Simulation summary

Zn2PN3 (space group Cmce)
functional: optPBE-vdW
computed smallest direct gap: 1.508 eV

CdZn2HgS4 (space group I-4)
functional: DFT (PBEsol)
computed smallest direct gap: 0.966 eV

InGaB2As4 (space group P1), -0.75% biaxial strain in the (001) plane
functional: GW (G0W0@HSE06)
computed smallest direct gap: 0.907 eV

RbBaP (space group F-43m)
functional: WC
computed smallest direct gap: 1.179 eV

C2H8Cl2N4S2Zn (space group P-1)
functional: TM
computed smallest direct gap: 4.005 eV

RbLaS2 (space group R-3m)
functional: LMBJ
computed smallest direct gap: 3.506 eV

CH4N2O (space group Pnma)
functional: DD-RSH-CAM
computed smallest direct gap: 9.445 eV

LiSeAsS (space group Cm)
functional: HSE03
computed smallest direct gap: 0.917 eV

MgO (space group Fm-3m)
functional: MS2
computed smallest direct gap: 5.176 eV
observed: band gap 7.83 eV

ordered Sn0.625Ge0.375O (space group P4mm), biaxial ε∥ = -2.4%, (001) plane
functional: HSE06@PBE
computed smallest direct gap: 2.235 eV

Ga2AlN3 (space group P3m1)
functional: PBE0
computed smallest direct gap: 4.520 eV
observed: Ga2AlN3 (alloy, P63mc): band gap 4.09 eV (film, photoluminescence peak)

C16H4Cl4N4 (space group P-1), biaxial ε∥ = +0.5%, (010) plane
functional: evGW0@r²SCAN
computed smallest direct gap: 3.332 eV

LiZrIrSn (space group F-43m)
functional: hybrid DFT (HSE06)
computed smallest direct gap: 2.671 eV
harmonic mean of the directional hole effective masses: 0.595 m₀
isotropic shear modulus μ (Hill approximation): 85.92 GPa
Young's modulus (Voigt–Reuss–Hill average): 217.7 GPa
second-order elastic constant C11: 233.5 GPa
second-order elastic constant C12: 116.5 GPa

Mg3Cd2ZnTe6 (space group P-4m2)
functional: BEEF-vdW
computed smallest direct gap: 1.383 eV

Ag2HgGeSe4 (space group Pmn21), +2% biaxial strain in the (001) plane, other dimensions held
functional: hybrid DFT (HSE06)
computed smallest direct gap: 0.543 eV

Li2MoTe4 (space group I-42m), P = 2 GPa
functional: TM
remark: doubtful: the gap is so narrow that the bands may be crossed or inverted
computed smallest direct gap: 0.586 eV

La2Mo4O15 (space group P21/c), biaxial ε∥ = +0.5%, (001) plane
functional: hybrid DFT (HSE06)
computed smallest direct gap: 4.727 eV

PbNb2O6 (space group Pmma), using the BaNb2O6 cell parameters
functional: AM05
computed smallest direct gap: 2.411 eV

Fr3Rb2AgSbP (space group R3m), using the Fr3K2AgSbP cell parameters
functional: hybrid DFT (HSE06)
computed smallest direct gap: 1.715 eV

La2Hf2O5Se2 (space group I4/mmm), +1.5% biaxial strain in the (001) plane, other dimensions held
functional: DFT (r2SCAN)
computed smallest direct gap: 2.433 eV

Ba3SrGe2O8 (space group Amm2), +4.5% shear, axes [100] and [010]
functional: WC
computed smallest direct gap: 2.555 eV

C6H5ClN2 (space group P-1)
functional: r²SCAN+D3(BJ)-ATM
computed smallest direct gap: 2.631 eV

SrCu2O2 (space group I41/amd), uniaxially strained by +1.5% along [110]
functional: DFT (PBEsol)
computed smallest direct gap: 1.693 eV
observed: unstrained SrCu2O2 (I41/amd): band gap 3.3 eV

ZnWO4 (space group I41/a)
functional: revPBE0
computed smallest direct gap: 4.594 eV